DFT results

Crystal & Symmetry & System & Method & Remark & Result & observed \\
\hline
In$_{7}$Pb$_{2}$ & P$\bar{3}$1m, #162 & - & HSE06 hybrid DFT & - & bulk modulus 41 GPa & - \\
HfPt4Se9Te & P3m1 & - & HSE06+D3(BJ) & - & formation energy -0.6 eV per atom & - \\
Al$_{3}$As$_{2}$Sb & I$\bar{4}$m2, #119 & (110) in-plane biaxial strain of +0.75% & r2SCAN meta-GGA & - & volume 25 Å³ per atom & - \\
Ga$_{2}$Al$_{5}$P$_{4}$Sb$_{3}$ & R3m, #160 & (11$\bar{2}$0) in-plane biaxial strain of +3% & HSE06 hybrid DFT & - & computed smallest direct gap 0.212 eV; energy relative to the unstrained cell 20.13 meV/atom; mean in-plane stress, positive in tension 4.347 GPa & - \\
CuInSSe & I212121 & -2.25% uniaxial strain along [001] & WC & - & computed band gap 0.0 eV & unstrained CuInSSe (I-42d): band gap 1.25 eV (powder, diffuse reflectance) \\
PbZn$_{4}$S$_{4}$Te & R3m, #160 & - & DFT (PBEsol) & - & formation energy -0.6 eV per atom & - \\
Sc$_{2}$GaN$_{3}$ & P$\bar{3}$m1, #164 & (0001) in-plane biaxial strain of +0.5% & DFT (PBEsol) & - & volume 11 Å³ per atom & - \\
selenium hexafluoride (SeF$_{6}$) & Im$\bar{3}$m, #229 & external pressure of 8 GPa & rVV10 & - & lowest optical phonon at the zone centre (negative if imaginary) -122.2 cm⁻¹ & - \\
BeZnSe$_{2}$ & Pmc2$_{1}$, #26 & - & PBEsol+D3 & - & energy relative to the Pmn21 structure 1.01 meV/atom & - \\
TaNi$_{5}$ & Cmmm, #65 & (001) in-plane biaxial strain of -1.5% & HSE06 hybrid DFT & - & density of states within about 0.2 eV of the Fermi level 0.437 states/eV per atom; energy relative to the unstrained cell 5.166 meV/atom; mean in-plane stress, positive in tension -4.918 GPa & - \\
MgBeZn4Te6 & P3m1 & - & LAK & doubtful: it includes the strain energy of another functional's geometry & formation energy -0.6 eV per atom & - \\
RbYSeTe & R3m, #160 & - & PET-MAD-S 1.6 (machine-learned potential) & - & bulk modulus 24 GPa & - \\